compound; space group; system; functional; result; observed
Cu3 Li3 Nb2 S8; I213; -; r2SCAN with independent particles and HSE06's gap; "spread of the absorption onset energy E_onset between polarisations 0.00 eV; optical absorption coefficient α at 589 nm 0.00 per μm"; -
Cl7 Ge2 Li3; P-1; -; r2SCAN+rVV10; magnetic moment per atom 0.00 μ_B/atom; -
Li1 Lu2 S3; Immm; -; DFT (r2SCAN); "ρ 6.57 g/cm^3; decomposition energy ΔEd (compound minus competing phases) 0 meV per atom; cohesive energy Ec 5.28 eV/atom; density of states at the Fermi energy 0.24 per eV per atom"; -
SrTl3; P63/mmc; -; DFT (r2SCAN); ΔHf -0.32 eV/atom; -
Ba6 O12 W1; R-3; -; DFT (r2SCAN); V/N 18.1 Å3/atom; -
Cs1 P2 Pt1 Rb1; Cmcm; -; r2SCAN+rVV10; "ρ 5.26 g/cm^3; decomposition energy ΔEd (compound minus competing phases) 31 meV per atom; cohesive energy Ec 3.61 eV/atom"; -
Br3 Ca1 Cs1; Pnma; -; DD-r2SCANH with spin-orbit coupling; difference between the lowest direct and fundamental band gaps (E_dir − Eg) in DD-r2SCANH 0.00 eV; -
MgHfH4; R-3m; -; DFT (r2SCAN); "ρ 6.65 g/cm^3; decomposition energy ΔEd (compound minus competing phases) -1 meV per atom; cohesive energy Ec 3.30 eV/atom; density of states at the Fermi energy 0.11 per eV per atom"; -
H2 Ir1 La1 Ni1; P-6m2; -; DFT (r2SCAN); V/N 12.6 Å3/atom; -
Cu3WO6; P1; -; the learned potential PET-MAD, at its own relaxed structure and not DFT's; "MLIP-relaxed volume 10.96 Å3/atom; MLIP formation energy (MLIP-relaxed structures) -1.240 eV/atom; ΔE_MLIP vs. competing phases (all phases MLIP-relaxed) 115 meV per atom"; Cu3WO6 (Pa-3): volume = 11.75 Å³/atom (diffraction)
Cd1 Na1 Sb1; P63mc; temperature: 300; Boltzmann equation in PET-MAD, on a structure that the potential relaxed and DFT didn't; "mean lattice thermal conductivity κL at 300 K (BTE, machine learning potential) 1.66 W/(m·K); highest principal lattice thermal conductivity at 300 K from the Peierls–Boltzmann equation with a machine-learned force field 1.76 W/(m·K); smallest principal value of the MLIP-based BTE lattice thermal conductivity tensor at 300 K 1.61 W/(m·K); κph anisotropy ratio (max/min, 300 K, MLFF + BTE) 1.09; isotopically pure mean κL at 300 K (MLIP, BTE) 1.67 W/(m·K); average phonon broadening relative to mode frequency at 300 K from the BTE with a machine-learning force field 3.4 %"; -
Ag1 Mg1 Pb2 Y2; Immm; no spin; DFT (r2SCAN); ΔHf -0.50 eV/atom; -
In1 Li1 Sc2; Fm-3m; -; a learned potential, quasi-harmonic to first order, on a structure that the potential relaxed and DFT didn't; "orientationally averaged coefficient of linear thermal expansion α at 300 K from a machine-learned interatomic potential 12.4 10⁻⁶/K; mean αL (ML potential, 300–1000 K) 13.1 10⁻⁶/K; Grüneisen γ (300 K, ML potential) 1.25; thermal pressure coefficient at 300 K from a machine-learning potential 2.24 MPa/K; axial thermal expansivity along a at T = 300 K using a machine-learned force field 12.4 10⁻⁶/K; coefficient of thermal expansion in the b direction at 300 K calculated with a machine learning interatomic potential 12.4 10⁻⁶/K"; -
cubic CoO; Fm-3m; -; hybrid DFT (HSE06); "largest atom-resolved magnetic moment 2.61 μB; μ0M 0.00 T; energy change from FM to the most stable non-FM ordering -67 meV per magnetic atom"; ordered moment = 3.7 μB (rock salt, for Co)
O5 Si1 Sr3; P4/ncc; -; DFT (r2SCAN); V/N 14.5 Å3/atom; volume = 14.44 Å³/atom (diffraction)
KB2F7; Pc; -; r2SCAN+rVV10; "frequency of the lowest Γ-point optical mode 36 1/cm; max. Gamma-point phonon frequency (incl. LO/TO splitting) 1336 1/cm"; -
defect chalcopyrite HgAl2Se4; I-4; -; DFT (r2SCAN); "Fröhlich coupling constant for electrons 0.81; electron Fröhlich polaron binding energy E_pol 17.4 meV; mean longitudinal optical phonon energy ħω_LO 21 meV; electronic dielectric constant used for the polaron calculation 6.37; ε_static (polaron model input) 11.0"; -
CsSn2Br5; I4/mcm; -; hybrid DFT (HSE06); calculated bandgap 3.17 eV; optical gap = 3.3 eV (powder, diffuse reflectance)
Br1 La1 O1; P4/nmm; -; r2SCAN+D4; "frequency of the lowest Γ-point optical mode 93 1/cm; max. Gamma-point phonon frequency (incl. LO/TO splitting) 529 1/cm; smallest principal static dielectric constant 11.11"; -
Ti2CP; P63/mmc; -; PBEsol, fully quasi-harmonic; PBEsol orientation-averaged coefficient of linear thermal expansion α at 300 K in the full quasiharmonic approximation 7.0 10⁻⁶/K; -
La1 Li1 Te2; R-3m; temperature: 300; self-consistent phonons (a learned potential corrected by PBEsol, on DFT's structure as the potential relaxed it when warm); "lowest static phonon frequency in the superlattice at 300 K (SCPH, PBEsol-corrected potential) 16 1/cm; lowest static phonon frequency among modes that double the unit cell at 300 K from SCPH using a potential corrected to PBEsol 23 1/cm; lowest static ω_opt(Γ) (SCPH, 300 K, PBEsol-corrected potential) 85 1/cm; degree of anharmonicity σ at 300 K from SCPH, as relaxed with a machine-learning potential corrected to PBEsol 0.30; V_atom (300 K, SCPH, PBEsol-corrected machine-learned force field) 30.90 Å3/atom; lattice vibrational contribution to the free energy at 300 K within SCPH on a PBEsol-corrected potential -55.7 meV per atom"; -
F6 In1 Lu1 Rb2; I4/m; -; DD-r2SCANH with spin-orbit coupling; difference between the lowest direct and fundamental band gaps (E_dir − Eg) in DD-r2SCANH 0.05 eV; -
ZrAl3-type Pd3In; I4/mmm; -; phonons alone in r2SCAN, at 300 K; electron mean free path λ at 300 K (r2SCAN) 38.1 nm; -
NaTa(BO3)2; P-3; -; hybrid DFT (HSE06); "calculated smallest direct band-gap energy Eg,dir 4.64 eV; ρ 3.92 g/cm^3; decomposition energy ΔEd (compound minus competing phases) 56 meV per atom"; -
Li2 Tm1 Zn4; P63/mmc; -; r2SCAN, quasi-harmonic to first order; "αV/3 at 300 K (r2SCAN) 17.5 10⁻⁶/K; mean linear CTE (300–1000 K, r2SCAN) 19.2 10⁻⁶/K; r2SCAN Grüneisen parameter γ at 300 K 0.89; r2SCAN thermal pressure coefficient at 300 K 2.06 MPa/K"; -
Mo1 Sn1 Ti1; Cmcm; -; DFT (r2SCAN); ΔHf -0.16 eV/atom; -
Ba1 Ga1 In1 P2; P-6m2; temperature: 300; Boltzmann equation in PET-MAD, on a structure that the potential relaxed and DFT didn't; "mean lattice thermal conductivity κL at 300 K (BTE, machine learning potential) 6.24 W/(m·K); highest principal lattice thermal conductivity at 300 K from the Peierls–Boltzmann equation with a machine-learned force field 7.33 W/(m·K); smallest principal value of the MLIP-based BTE lattice thermal conductivity tensor at 300 K 4.08 W/(m·K); κph anisotropy ratio (max/min, 300 K, MLFF + BTE) 1.79; isotopically pure mean κL at 300 K (MLIP, BTE) 6.32 W/(m·K); average phonon broadening relative to mode frequency at 300 K from the BTE with a machine-learning force field 1.2 %"; -
Nb1 Ru3 Y2; Cmmm; -; isotropic Eliashberg theory in PBEsol; superconducting critical temperature Tc from the isotropic Eliashberg equations 0.0 K; -
TiTaB; Cmcm; -; DFT (r2SCAN); magnetic moment per atom 0.00 μ_B/atom; -
In9 Rh2; P21/c; -; r2SCAN, from the optical spectrum; Drude plasma energy ħω_p 3.38 eV; -
Cs1 O3 Sb1; R-3; -; DFT (r2SCAN); "ρ 5.01 g/cm^3; decomposition energy ΔEd (compound minus competing phases) -9 meV per atom; cohesive energy Ec 4.06 eV/atom"; -
LiNi3N; Pm-3m; -; DFT (r2SCAN); "√⟨v_F²⟩ 2.64 10⁵ m/s; difference in squared plasma frequency (majority spin minus minority spin) -1.1 eV²"; -